Compound  Space group  System  Functional  Calculated band gap [eV]  expt.
AgAl4  R-3m  -  optB86b-vdW  0.00  -
Ga2Te5  Cmc21  +1.6% uniaxial strain along [100]  evGW@r²SCAN  1.46  Ga2Te5 (I4/m): smallest direct gap 1.36 eV (film, optical absorption corrected for scattering)
copper(II) niobate  P4_2/mnm  -  HSE06  2.70  CuNb2O6 (phase not stated): band gap 1.9 eV (powder, p-type, solution combustion synthesis, calcined at 600 C)
ordered NaBr0.5I0.5  P4/mmm  -  LDA  3.73  -